{"formula": "MgAl2O4 spinel", "sg": "Fd-3m", "xc": "r²SCANh", "V/N [Å³/atom]": 9, "measured": "volume = 9.87 Å³/atom (diffraction)"}
{"formula": "PaLiF6", "sg": "Fm-3m, No. 225", "xc": "r2SCAN", "E_form [eV atom⁻¹]": -3.8}